DFT results

1. RuLaSr2O6 [R-3]: MACE-MPA-0 (machine-learned potential) elastic constant C44 30.23 GPa
2. PbGeAs2 [R3m]: revPBE+D3(BJ) elastic constant C44 -14.59 GPa
3. face-centered cubic gold: DFT (LDA) elastic constant C44 39.35 GPa, ν_H 0.435, longitudinal wave velocity of the polycrystalline aggregate 3.430 km s⁻¹, polycrystalline shear wave velocity 1.165 km s⁻¹, Debye temperature from elastic constants 153.8 K [experiment: C44 42 GPa (fcc), Poisson's ratio 0.42 (fcc, as drawn), longitudinal speed of sound 3.25 km/s, transverse speed of sound 1.2 km/s (approximate), Debye temperature 178 K (fcc, 298 K, calorimetric)]
4. Al2PAs [R-3m]: SevenNet-l3i5 (machine-learned potential) elastic constant C44 47.02 GPa, ν_H 0.314, longitudinal wave velocity of the polycrystalline aggregate 6.064 km s⁻¹, polycrystalline shear wave velocity 3.158 km s⁻¹, Debye temperature from elastic constants 407.0 K
5. MoTi2N3 [P-3m1]: SevenNet-0 (machine-learned potential) elastic constant C44 125.8 GPa, ν_H 0.359, longitudinal wave velocity of the polycrystalline aggregate 7.900 km s⁻¹, polycrystalline shear wave velocity 3.709 km s⁻¹, Debye temperature from elastic constants 581.2 K
6. Mo2TiSi2C5 [R3m]: SevenNet-0 (machine-learned potential) elastic constant C44 22.11 GPa, ν_H 0.421, longitudinal wave velocity of the polycrystalline aggregate 7.335 km s⁻¹, polycrystalline shear wave velocity 2.710 km s⁻¹, Debye temperature from elastic constants 401.8 K
7. alpha-gallium nitride: GFN1-xTB (tight binding) elastic constant C44 42.47 GPa, ν_H 0.271, calculated Vickers hardness (empirical relation) 7.990 GPa, longitudinal wave velocity of the polycrystalline aggregate 5.599 km s⁻¹, polycrystalline shear wave velocity 3.140 km s⁻¹, Debye temperature from elastic constants 443.0 K [experiment: C44 105 GPa (wurtzite, single crystal, bulk), Poisson's ratio 0.183 (298 K), Vickers hardness 15.1 GPa, longitudinal speed of sound 8 km/s (wurtzite), transverse speed of sound 4.444 km/s (single crystal, average of measured single-crystal elastic constants), Debye temperature 600 K (wurtzite)]
8. ordered Ta0.4Nb0.6P [P-6m2]: PET-MAD-S 1.6 (machine-learned potential) elastic constant C44 163.8 GPa
9. AlScBiN3 [P3m1]: PET-MAD-S 1.6 (machine-learned potential) elastic constant C44 100.6 GPa, ν_H 0.282, longitudinal wave velocity of the polycrystalline aggregate 6.211 km s⁻¹, polycrystalline shear wave velocity 3.421 km s⁻¹, Debye temperature from elastic constants 496.4 K
10. CaAl2Si2-type BaCd2As2 [P-3m1]: DFT-PBE elastic constant C44 22.70 GPa
11. VTi4C2N3 [R3m]: PET-MAD-S 1.6 (machine-learned potential) elastic constant C44 184.0 GPa, ν_H 0.242, longitudinal wave velocity of the polycrystalline aggregate 9.355 km s⁻¹, polycrystalline shear wave velocity 5.461 km s⁻¹, Debye temperature from elastic constants 848.5 K
12. Sn2GaAu2Sb [P-4m2]: MACE-MPA-0 (machine-learned potential) elastic constant C44 0.65 GPa
13. AuGa2 [Fm-3m]: DFT-PBE elastic constant C44 23.48 GPa, ν_H 0.388, longitudinal wave velocity of the polycrystalline aggregate 3.182 km s⁻¹, polycrystalline shear wave velocity 1.364 km s⁻¹, Debye temperature from elastic constants 169.2 K [experiment: Debye temperature 192 K (calorimetric, specific heat at 1.4-4.2 K)]
14. Cs [Fm-3m]: DFT-PBE elastic constant C44 4.24 GPa
15. β-tin nitride: DFT-PBE (remark: doubtful) elastic constant C44 33.27 GPa, ν_H 0.353, calculated Vickers hardness (empirical relation) 5.255 GPa, longitudinal wave velocity of the polycrystalline aggregate 5.183 km s⁻¹, polycrystalline shear wave velocity 2.471 km s⁻¹, Debye temperature from elastic constants 320.9 K [experiment: Sn3N4 (Fd-3m): Vickers hardness 11 GPa (load 1 N)]
16. B3NPAs [P3m1]: PET-MAD-S 1.6 (machine-learned potential) elastic constant C44 132.5 GPa
17. Pt [Fm-3m]: DFT-PBE elastic constant C44 80.36 GPa [experiment: C44 76.5 GPa (fcc)]
18. Bh PtCo: MACE-MPA-0 (machine-learned potential) elastic constant C44 77.92 GPa
19. Sn2AlCuO6 [R3]: rigid-ion Morse (force field) elastic constant C44 52.62 GPa, ν_H 0.318, longitudinal wave velocity of the polycrystalline aggregate 6.114 km s⁻¹, polycrystalline shear wave velocity 3.160 km s⁻¹, Debye temperature from elastic constants 483.2 K
20. ordered Hg0.5Zn0.5Se [P3m1]: Stillinger-Weber (force field) elastic constant C44 17.43 GPa
21. Al2RuLa3O9 [P4/mmm]: MACE-MPA-0 (machine-learned potential) elastic constant C44 65.29 GPa
22. NbAlC2 [P4/mmm]: PET-OMat-S (machine-learned potential) elastic constant C44 148.3 GPa, ν_H 0.220, longitudinal wave velocity of the polycrystalline aggregate 9.143 km s⁻¹, polycrystalline shear wave velocity 5.478 km s⁻¹, Debye temperature from elastic constants 817.5 K
23. W6Ta [I4/mmm]: EAM (force field) elastic constant C44 148.5 GPa
24. AlInO3 [R32]: MACE-MPA-0 (machine-learned potential) elastic constant C44 79.92 GPa, ν_H 0.299, longitudinal wave velocity of the polycrystalline aggregate 7.198 km s⁻¹, polycrystalline shear wave velocity 3.855 km s⁻¹, Debye temperature from elastic constants 579.0 K
25. In4P2AsSb [P-42m]: SevenNet-0 (machine-learned potential) elastic constant C44 17.70 GPa, ν_H 0.338, calculated Vickers hardness (empirical relation) 2.428 GPa, longitudinal wave velocity of the polycrystalline aggregate 3.611 km s⁻¹, polycrystalline shear wave velocity 1.786 km s⁻¹, Debye temperature from elastic constants 193.0 K
26. Al4NP2As [R3m]: PET-OMat-S (machine-learned potential) elastic constant C44 38.42 GPa
27. tantalum (Ta) [Im-3m]: DFT-PBE elastic constant C44 75.65 GPa [experiment: C44 82 GPa (single crystal, 300 K)]
28. Rb3AuO2 [R-3c]: MACE-MPA-0+D3(BJ) (machine-learned potential) elastic constant C44 10.39 GPa, ν_H 0.349, longitudinal wave velocity of the polycrystalline aggregate 2.777 km s⁻¹, polycrystalline shear wave velocity 1.336 km s⁻¹, Debye temperature from elastic constants 152.9 K
29. wurtzite indium arsenide [P63mc]: GFN1-xTB (tight binding) elastic constant C44 11.19 GPa, ν_H 0.378, calculated Vickers hardness (empirical relation) 2.126 GPa, longitudinal wave velocity of the polycrystalline aggregate 3.581 km s⁻¹, polycrystalline shear wave velocity 1.585 km s⁻¹, Debye temperature from elastic constants 175.2 K [experiment: InAs (F-43m): Poisson's ratio 0.3, longitudinal speed of sound 4.2 km/s, transverse speed of sound 2.35 km/s; InAs (cubic, F-43m): Debye temperature 251 K; InAs (zincblende, F-43m): Knoop hardness 374 kgf/mm² (300 K)]
30. ZnHgSeTe [R3m]: Stillinger-Weber (force field) elastic constant C44 20.04 GPa, ν_H 0.345, longitudinal wave velocity of the polycrystalline aggregate 3.380 km s⁻¹, polycrystalline shear wave velocity 1.643 km s⁻¹, Debye temperature from elastic constants 181.7 K
31. ordered Sn1.5Ge1.5N4 [R3]: PET-OMat-S (machine-learned potential) elastic constant C44 51.28 GPa
32. titanium nitride (TiN) [Fm-3m], lattice fixed to that of ZrN: DFT-PBE elastic constant C44 125.5 GPa, ν_H 0.147, longitudinal wave velocity of the polycrystalline aggregate 6.659 km s⁻¹, polycrystalline shear wave velocity 4.283 km s⁻¹, Debye temperature from elastic constants 609.8 K [experiment: unstrained TiN (cubic, Fm-3m): Poisson's ratio 0.19; unstrained TiN (rock-salt (B1), Fm-3m): Debye temperature 636 K]